Comparing methods with experiment: lattice constant c

Fe3Ge (P63/mmc): expt.: 4.222 Å (DO19 (Ni3Sn type), powder, X-ray diffraction); 4.22 Å (hexagonal D0_19 (ε)); 4.226 Å | calculated: LDA 4.037 Å
YAl2Si2 (P-3m1): expt.: 6.581 Å (diffraction) | calculated: r2SCAN 6.604 Å; PBEsol 6.494 Å; PBE 6.566 Å
LaOBr (P4/nmm): expt.: 7.376 Å (PbFCl type, X-ray diffraction); 7.359 Å (PbFCl type) | calculated: rVV10 7.495 Å; HSE06 8.274 Å; LDA 7.19 Å; BEEF-vdW 8.687 Å; PBEsol 7.356 Å; revTPSS 7.431 Å; r2SCAN 7.641 Å; r²SCANh 7.636 Å
rhombohedral Se (R-3): expt.: 4.429 Å (rhombohedral Se6 (cyclohexaselenium), 293 K, X-ray diffraction); 4.47 Å (rhombohedral, X-ray diffraction); 4.43 Å (rhombohedral) | calculated: HSE06+D3 4.833 Å
Y2FeAl4Ge2 (I4/mmm): expt.: 19.602 Å (polycrystal, powder XRD) | calculated: PBEsol 19.52 Å; r2SCAN 19.59 Å
YRu2Si2 (I4/mmm): expt.: 9.546 Å (ThCr2Si2-type body-centered tetragonal, quoted experimental structure) | calculated: PBEsol 9.5 Å; r2SCAN 9.534 Å
YCo2Si2 (I4/mmm): expt.: 9.734 Å (powder, X-ray diffraction) | calculated: PBE 9.756 Å; r2SCAN 9.728 Å; PBEsol 9.671 Å
EuGa2Al2 (I4/mmm): expt.: 10.957 Å (single crystal, 85 K, synchrotron single-crystal X-ray diffraction) | calculated: PBEsol 10.9 Å; PBE 11.04 Å
EuRu2Ge2 (I4/mmm): expt.: 10.204 Å (CeAl2Ga2 type) | calculated: PBE 10.16 Å
Zr5CuSb3 (P63/mcm): expt.: 5.786 Å (Hf5Sn3Cu type) | calculated: PBE 5.838 Å; r2SCAN 5.819 Å
Ag3CrO4Cl (P4/nmm): expt.: 5.306 Å (293 K, diffraction) | calculated: LDA 5.117 Å
Ba2CuO2Cl (R-3m): expt.: 28.57 Å (diffraction) | calculated: PBEsol 28.12 Å; HSE06 28.77 Å
CsBa2Nb3O10 (P4/mmm): expt.: 15.579 Å (diffraction) | calculated: r2SCAN 15.76 Å
β-Bi2O3: expt.: 5.659 Å (diffraction) | calculated: PBEsol 5.55 Å; r2SCAN 5.626 Å; HSE06 5.666 Å
CeIrAl4Si2 (P4/mmm): expt.: 8.043 Å (tetragonal, EuIrAl4Si2-type, powder XRD); 8.01 Å (tetragonal KCu4S3 type, 30 K, neutron powder diffraction); 8.035 Å (single crystal, 295 K, single-crystal X-ray diffraction) | calculated: PBEsol 7.883 Å
CsNbF6 (R-3): expt.: 8.162 Å (diffraction) | calculated: PBEsol 8.136 Å